{"compound": "iron", "space_group": "#225", "method": "rev-vdW-DF2", "remark": "doubtful", "bulk modulus [GPa]": 300, "lab value": "Fe (bcc, Im-3m): bulk modulus = 168.3 GPa"}
{"compound": "rock-salt niobium monocarbide", "space_group": "#225", "method": "MACE-MPA-0 (machine-learned potential)", "bulk modulus [GPa]": 335, "lab value": "bulk modulus = 300 GPa (ultrasonic)"}
{"compound": "TaNb2TiO8", "space_group": "#6", "method": "SevenNet-l3i5 (machine-learned potential)", "bulk modulus [GPa]": 189}
{"compound": "Hg3P2", "space_group": "Pn-3m", "method": "SevenNet-0 (machine-learned potential)", "bulk modulus [GPa]": 50}
{"compound": "FeBi2LuO6", "space_group": "#146", "method": "PET-OMat-S (machine-learned potential)", "bulk modulus [GPa]": 96}
{"compound": "TiTaSi2", "space_group": "Pmm2", "method": "PET-OMAD-S (machine-learned potential)", "remark": "doubtful: it relaxed to a cell whose proportions differ from the given one's by over 8%", "bulk modulus [GPa]": 160}
{"compound": "scandium aluminate", "space_group": "#161", "method": "LDA", "bulk modulus [GPa]": 195, "lab value": "ScAlO3 (Pnma): bulk modulus = 218 GPa (isothermal equation of state from diffraction to 5.2 GPa)"}
{"compound": "In3Mg", "space_group": "#221", "method": "PBEsol", "bulk modulus [GPa]": 46}
{"compound": "MgHf2O5", "space_group": "Cmcm", "method": "MACE-MPA-0 (machine-learned potential)", "bulk modulus [GPa]": 133}
{"compound": "Sc2InN3", "space_group": "#164", "method": "PBEsol", "bulk modulus [GPa]": 202}
{"compound": "YSc6N7", "space_group": "#166", "method": "PET-OMAD-S (machine-learned potential)", "bulk modulus [GPa]": 195}
{"compound": "HfTi2IrSi4", "space_group": "Pm", "method": "MACE-MPA-0 (machine-learned potential)", "bulk modulus [GPa]": 134}